Simulation summary

Ir2PtPd in P4/mmm | DFT-PBEsol | elastic constant C13 250.9 GPa | elastic constant C33 432.5 GPa | elastic constant C44 180.7 GPa | Voigt-Reuss-Hill Poisson ratio ν_VRH 0.306 | polycrystalline longitudinal sound velocity 5.024 km/s | transverse elastic wave velocity in the polycrystal 2.657 km/s
NbCrPt14 in P-1 | DFT-r2SCAN | a 4.834 angstrom | lattice parameter b 7.352 angstrom | cell parameter along the c axis 7.378 angstrom | crystal density 19.54 g/cm3 | average distance from each atom to its closest neighbor 2.740 angstrom
KNa3I4 in Cmmm | CAM-B3LYP | calculated smallest direct gap 7.381 eV
NiPt₆In intermetallic in P4/mmm, tetragonal, +2% biaxial strain in the (100) plane | DFT-PBEsol | mean atomic volume 15.1 Å^3/atom
TiNiSb₂O₈ in Cmmm, orthorhombic | DFT-HSE06 | magnetic moment 0.17 μB/atom
NaZnAs in P63/mmc | r²SCANh | calculated Eg 1.43 eV
Sc₃RuGa₂Zn₃ intermetallic in P6̄2m, hexagonal | DFT (LDA) | density of states within about 0.2 eV of the Fermi energy 0.918 states/eV per atom
Fr₄MgP₂ (francium magnesium phosphide) in R3̄m, rhombohedral | PET-MAD-S 1.6 (machine-learned potential) | formation energy per atom -0.38 eV/atom
NbCo₂ intermetallic in P6₃/mmc, hexagonal, -1.5% biaxial strain in the (10-10) plane | DFT-r2SCAN | density of states within about 0.4 eV of the Fermi energy 1.150 states/eV per atom | spin polarization P close to the Fermi level -18.73 % | maximum local spin moment 1.811 μ_B
sodium thiochromite in P3̄m1, trigonal | DFT-HSE06 | calculated Eg 2.46 eV
CClF3 in Cmc21, at 1.5 GPa | rVV10 | calculated Eg 6.27 eV
CuMnO₂ (copper manganese oxide) in P1̄, triclinic, -2% biaxial strain in the (001) plane | DFT-PBEsol | mean atomic volume 10.8 Å^3/atom; vs measured: unstrained CuMnO2 (C2/m): volume = 11.38 Å³/atom (diffraction)
FeCo₁₀Ni intermetallic in Pmm2, orthorhombic | DFT-PBEsol | polycrystalline longitudinal sound velocity 6.412 km/s | transverse elastic wave velocity in the polycrystal 3.433 km/s | θD from elastic constants 522.1 K
BaAu₃Ge (barium gold germanide) in I4mm, tetragonal | DFT-PBEsol | mean atomic volume 22.9 Å^3/atom
Sc₅InN₆ (scandium indium nitride) in P4/mmm, tetragonal, -1% biaxial strain in the (001) plane | DFT-PBEsol | strain-induced change in total energy 3.329 meV per atom | average in-plane normal stress (+ tensile, − compressive) -4.706 GPa
Pb2Zn2S3Te in Amm2 | DFT-HSE06 | a 4.121 angstrom | lattice parameter b 9.188 angstrom | cell parameter along the c axis 11.85 angstrom | crystal density 5.690 g/cm3 | average distance from each atom to its closest neighbor 2.552 angstrom | shortest Pb–X distance (X in the first shell) 2.820 angstrom